According to DFT-r2SCAN, HfZrTiNb (P4mm) has a 5d-projected local density of states at the Fermi level per eV per hafnium atom of 1.09, a 4d-projected local density of states at the Fermi level per eV per zirconium atom of 1.27, a 3d-projected local density of states at the Fermi level per eV per titanium atom of 0.96 and a 4d-projected local density of states at the Fermi level per eV per niobium atom of 0.88.
At the DFT-r2SCAN level, La$_{2}$Y$_{4}$Ge$_{3}$O$_{2}$ (I4/mmm) shows an Y–O nearest-neighbor distance of 2.31 angstrom, a La–O nearest-neighbor distance of 2.65 angstrom and an Y–Ge nearest-neighbor distance of 3.00 angstrom.
According to r2SCAN+rVV10, TlLaTiO$_{4}$ (P4/nmm) has an ab-plane hole mass of 0.77 mₑ and a m*$_{h}$,∥c of 6.0 mₑ.
According to DFT-r2SCAN, LiVTe$_{3}$O$_{12}$ (P2) has a volume of 12.0 Å3/atom.
At the DFT-r2SCAN level, MnGa$_{4}$Al (I4/mcm) shows a Mn-site V$_{zz}$ of -1.42 ×10²¹ V/m², a quadrupole asymmetry parameter for manganese of 0.00, a magnitude of the Mn quadrupole coupling constant of 11.4 MHz, a highest pure quadrupole resonance frequency of manganese of 3.41 MHz, a Ga-site V$_{zz}$ of -6.96 ×10²¹ V/m² and a quadrupole asymmetry parameter for gallium of 0.99.
According to DFT-r2SCAN, ScMgAg$_{4}$ (Cmmm) has an E$_{form}$ of -0.20 eV atom⁻¹.
At the DFT-r2SCAN level, IrCu$_{4}$Zn$_{4}$ (I4/mmm) shows a magnitude of the Zn quadrupole coupling constant of 8.12 MHz and a highest pure quadrupole resonance frequency of zinc of 2.16 MHz.
At the DFT-r2SCAN level, RbMgRhF$_{6}$ (Imma) shows a mean Bader charge on rubidium atoms of 0.94 e, a mean Bader charge on magnesium atoms of 1.79 e, a mean Bader charge on rhodium atoms of 1.69 e and a mean Bader charge on fluorine atoms of -0.74 e.
At the DFT-r2SCAN level, Sc$_{2}$Ti$_{4}$Si$_{3}$N$_{3}$ (C2/c) shows a CIE 1976 lightness of 76, a color coordinate a* of -1, a CIELAB yellow-blue coordinate b* of 5 and a chroma C* of 5.
At the DFT-r2SCAN level, NaAu2Ga4 (Pnma) shows a volume of 19.1 Å3/atom. When it is measured, the volume is 19.05 Å³/atom (293 K, diffraction).
According to r2SCAN + spin-orbit coupling, C$_{18}$H$_{12}$CrF$_{6}$ (P$\bar{1}$) has a hole-band spin splitting of 0.00 meV, a VB spin-splitting coefficient α of 0.00 eV Å, a spin splitting of the conduction band of 0.00 meV and a conduction-band spin-splitting constant α of 0.00 eV Å.
According to DFT-HSE06, In$_{2}$AlVO$_{6}$ (R3) has a max abs(m) in V atomic spheres of 1.55 Bohr magnetons.
At the DFT-r2SCAN level, LaCo$_{2}$B$_{2}$C (I4/mmm) shows a ρλ along the worst axis of 50.1 ×10⁻¹⁶ Ω m².
According to r2SCAN+rVV10, C$_{6}$H$_{7}$O$_{2}$P (Pna2$_{1}$) has an E$_{form}$ of -0.39 eV atom⁻¹.
At the r2SCAN+rVV10 level, Bi$_{3}$InSe$_{6}$ (Cmc2$_{1}$) shows an effective mass of electrons of 0.35 mₑ.
At the r2SCAN + spin-orbit coupling level, C$_{14}$H$_{18}$Cl$_{2}$N$_{2}$O$_{2}$Pd (P2$_{1}$/c) shows a hole-band spin splitting of 0.00 meV, a VB spin-splitting coefficient α of 0.00 eV Å, a spin splitting of the conduction band of 0.00 meV and a conduction-band spin-splitting constant α of 0.00 eV Å.
At the DFT-r2SCAN level, SrNb2O3(PO4)2 (R-3m) shows a r2SCAN band gap without spin-orbit coupling of 2.38 eV.
At the DFT-r2SCAN level, Ca3Rh4Sb4 (Immm) shows an E$_{form}$ of -0.81 eV atom⁻¹.
At the DFT-r2SCAN level, Pt$_{2}$ZrGa (Cmcm) shows a number of 4p electrons per gallium atom in filled states of 2.4 and a normalized first moment of the occupied Ga 4p projected density of states about E$_{F}$ of -4.09 eV.
At the DFT-r2SCAN level, CaPd$_{3}$As$_{2}$ (C2/m) shows a 3d-projected local density of states at the Fermi level per eV per calcium atom of 0.20, a 4d-projected local density of states at the Fermi level per eV per palladium atom of 0.33, a 4s-projected local density of states at the Fermi level per eV per arsenic atom of 0.036 and a 4p-projected local density of states at the Fermi level per eV per arsenic atom of 0.48.
According to r2SCAN+rVV10, La5Zr2S12 (C2/m) has a 5d-projected local density of states at the Fermi level per eV per lanthanum atom of 0.10, a 4f-projected local density of states at the Fermi level per eV per lanthanum atom of 0.081, a 4d-projected local density of states at the Fermi level per eV per zirconium atom of 0.064 and a 3p-projected local density of states at the Fermi level per eV per sulfur atom of 0.94.
According to DFT-r2SCAN, LaAg$_{3}$F$_{6}$ (P2$_{1}$/c) has an energy above the convex hull of 98 meV/atom, an E$_{coh}$ of 4.18 eV atom⁻¹ and a crystallographic density D$_{x}$ of 6.42 g/cm³.
According to DFT-HSE06, TlCuThTe3 (Cmcm) has a theoretical E$_{g}$^dir of 1.70 eV, a theoretical E$_{g}$ (with SOC) of 1.48 eV and a theoretical lowest direct energy gap with spin–orbit effects of 1.59 eV.
According to r2SCAN+rVV10, KEu2Cd2Sb3 (Pnma) has an E$_{form}$ of -0.84 eV atom⁻¹.
At the DFT-r2SCAN level, BaLaCo$_{4}$P$_{4}$ (P4/mmm) shows a 5d-projected local density of states at the Fermi level per eV per barium atom of 0.29, a 5d-projected local density of states at the Fermi level per eV per lanthanum atom of 0.47, a 4f-projected local density of states at the Fermi level per eV per lanthanum atom of 0.094, a 3d-projected local density of states at the Fermi level per eV per cobalt atom of 0.57 and a 3p-projected local density of states at the Fermi level per eV per phosphorus atom of 0.27.
According to DFT-r2SCAN, NbPt₂V (Cmmm) has a magnitude of the V quadrupole coupling constant of 2.12 MHz and a highest pure quadrupole resonance frequency of vanadium of 0.454 MHz.
At the r2SCAN+rVV10 level, PbPdPaSe$_{3}$ (P2$_{1}$/m) shows an energy above the convex hull of 74 meV/atom, an E$_{coh}$ of 4.76 eV atom⁻¹, a crystallographic density D$_{x}$ of 8.29 g/cm³ and an E$_{form}$ (SOC) of -0.971 eV atom⁻¹.
At the DFT-r2SCAN level, ZrOsAs (P$\bar{6}$2m) shows a number of 4d electrons per zirconium atom in filled states of 3.2, a normalized first moment of the occupied Zr 4d projected density of states about E$_{F}$ of -3.08 eV, a number of 5d electrons per osmium atom in filled states of 7.1, a normalized first moment of the occupied Os 5d projected density of states about E$_{F}$ of -2.91 eV, a number of 4s electrons per arsenic atom in filled states of 1.5 and a normalized first moment of the occupied As 4s projected density of states about E$_{F}$ of -12.96 eV.
At the DFT-r2SCAN level, Y3ScAs4 (Cmmm) shows a mean Bader atomic volume of yttrium of 15.4 Å³, a mean Bader atomic volume of scandium of 11.7 Å³ and a mean Bader atomic volume of arsenic of 32.9 Å³.
At the DFT-r2SCAN level, WNiPt$_{3}$ (C2/c) shows a Fermi-level density of states g(E$_{F}$) in the presence of SOC of 0.79 per eV per atom and a cohesion energy calculated with SO coupling of 5.74 eV atom⁻¹.
At the DFT-r2SCAN level, Ti$_{4}$BiSb (I4mm) shows an ε$_{2}$^inter(0.5 eV) of 49, an ε$_{2}$^inter(0.75 eV) of 48, an ε$_{2}$^inter(1 eV) of 38, an ε$_{2}$^inter(1.25 eV) of 29, an ε$_{2}$^inter(1.5 eV) of 22 and an ε$_{2}$^inter(2 eV) of 15.
At the DFT-r2SCAN level, TiNiAg (I4mm) shows a Ti-site V$_{zz}$ of 2.37 ×10²¹ V/m², a quadrupole asymmetry parameter for titanium of 0.00, a magnitude of the Ti quadrupole coupling constant of 14.2 MHz, a highest pure quadrupole resonance frequency of titanium of 3.04 MHz, a Ni-site V$_{zz}$ of -2.86 ×10²¹ V/m² and a quadrupole asymmetry parameter for nickel of 0.00.